Computed values

monoclinic Ni3VAsO8 [C2/m, No. 12] by r²SCAN -> net magnetization 0.46 Bohr magnetons per atom
tetragonal Ru2PtNi [P4/mmm, No. 123], cell parameters taken from Fe2PtNi by PBE -> net magnetization 0.00 Bohr magnetons per atom
orthorhombic WTi3O8 [C222, No. 21] by PW91 -> net magnetization 0.12 Bohr magnetons per atom
orthorhombic Cs2MnTe2 [Ibam, No. 72], -1.5% [010] uniaxial strain by PBEsol -> net magnetization 1.00 Bohr magnetons per atom
monoclinic Sr3VSn2O9 [C2/c, No. 15] by PBE+U -> net magnetization 0.07 Bohr magnetons per atom
trigonal YAgV3O8 [P3m1, No. 156] by r²SCAN -> net magnetization 0.23 Bohr magnetons per atom
inverse Heusler Mn2CoAl, cell parameters taken from Mn2CoSi by PBE (remark: doubtful) -> net magnetization 0.50 Bohr magnetons per atom; vs lab value: unstrained Mn2CoAl (F-43m): saturation moment per atom = 0.5 μB (polycrystal, 5 K, SQUID magnetometry)
orthorhombic KBiRu2O6 [Imm2, No. 44], -3% [001] uniaxial strain by r²SCAN -> net magnetization 0.40 Bohr magnetons per atom
orthorhombic Ba2YMn4O8 [Cmmm, No. 65] by PBE+U -> net magnetization 1.22 Bohr magnetons per atom
orthorhombic Mn2PdPtNi4 [Pmm2, No. 25] by PBEsol -> net magnetization 1.14 Bohr magnetons per atom
Ni6MnO8 [R-3m], -0.5% biaxial strain in the (0001) plane by PBE (remark: doubtful) -> net magnetization 0.20 Bohr magnetons per atom
Ba2ZrVO6 [I4/mmm] by PBE+U -> net magnetization 0.10 Bohr magnetons per atom
cubic HfFe2 [Fd-3m, No. 227] by PBEsol -> net magnetization 1.01 Bohr magnetons per atom; vs lab value: saturation moment per atom = 1.12 μB (4.2 K, saturation magnetization)
monoclinic HgMnS2 [Cm, No. 8] by mBJ -> net magnetization 0.00 Bohr magnetons per atom
hexagonal ZrCrN2 [P-6, No. 174], cell parameters taken from ZrWN2 by PBEsol -> net magnetization 0.12 Bohr magnetons per atom
orthorhombic Fe3MnPt3Ni5 [Pmmm, No. 47] by revPBE -> net magnetization 1.40 Bohr magnetons per atom
tetragonal BaCaVO4 [I4mm, No. 107], cell parameters taken from SrCaVO4 by revTPSS -> net magnetization 0.12 Bohr magnetons per atom
CrTaC2 [R-3m], spins alternating (10-11) planes by PBE -> net magnetization 0.00 Bohr magnetons per atom
double perovskite La2CrFeO6 [R-3, No. 148] by PBEsol -> net magnetization 0.20 Bohr magnetons per atom
tetragonal VNbO4 [I-4m2, No. 119], collinear AFM, moments changing sign from one (110) plane to the next by PBE -> net magnetization 0.00 Bohr magnetons per atom
rhombohedral Co4Al3Si [R3, No. 146], (0001) in-plane biaxial strain of +0.8% by PBE -> net magnetization 0.21 Bohr magnetons per atom
Sr3Fe2TeO9 [P-3m1] by r²SCAN -> net magnetization 0.00 Bohr magnetons per atom
cubic MnCoGa2 [Fm-3m, No. 225] by PBE -> net magnetization 0.92 Bohr magnetons per atom; vs lab value: saturation moment per atom = 0.335 μB (5 K, magnetometry)
orthorhombic Fe2Pt3PdNi2 [Pmm2, No. 25], -0.8% [001] uniaxial strain by PBE -> net magnetization 1.15 Bohr magnetons per atom